Crystal & Space group & Method & Remark & ΔEf [eV per atom] & observed \\
\hline
nickel orthotellurate & R3 & PBE & not the ground state; doubtful: it includes the strain energy of another functional's geometry & -0.67 & formation enthalpy = -1265 kJ/mol (powder, 298 K, transpiration vapour pressure) \\
Cr₄Ca₃SrO₁₂ & Pm & PBE+U & - & -2.61 & - \\
Zn₂RbBO₃F₂ & R32 & AM05 & - & -2.19 & - \\
CdHgS2 & P-4m2 & PBE+D4 & - & -0.48 & - \\
Zn₃CuO₄ & C2/m & SevenNet-l3i5 (machine-learned potential) & - & -1.06 & - \\
schafarzikite-type NiSb₂O₄ & - & r2SCAN & not the ground state; doubtful: it includes the strain energy of another functional's geometry & -1.35 & - \\
ordered NbS₀.₇₅Te₁.₂₅ & Pm & PET-OMat-S (machine-learned potential) & doubtful: it includes the strain energy of another functional's geometry & -0.63 & - \\
CdY₂S₄ thiospinel & - & MACE-MPA-0 (machine-learned potential) & - & -1.68 & - \\
BaFe2HfO6 & R3 & r2SCAN & doubtful: it includes the strain energy of another functional's geometry & -2.56 & - \\
Sn₆AgInAu₄ & P3m1 & PBEsol & - & -0.12 & - \\
monoclinic hafnia & P2₁/c & r2SCAN & doubtful: it includes the strain energy of another functional's geometry & -3.80 & formation enthalpy = -1145 kJ/mol, or -3.956 eV/atom (monoclinic) \\
germylene & P2₁2₁2₁ & SevenNet-l3i5 (machine-learned potential) & doubtful: it includes the strain energy of another functional's geometry & 0.37 & - \\
Li2BiVS6 & R-3 & PBEsol & - & -0.50 & - \\
Zr₂PbBaO₆ & I4̄2m & PBEsol & - & -2.95 & - \\
SnPb₂S₂Se & Imm2 & PET-MAD-S 1.6 (machine-learned potential) & - & -0.60 & - \\
Ga₅InN₆ & Cm & WC & - & -0.63 & - \\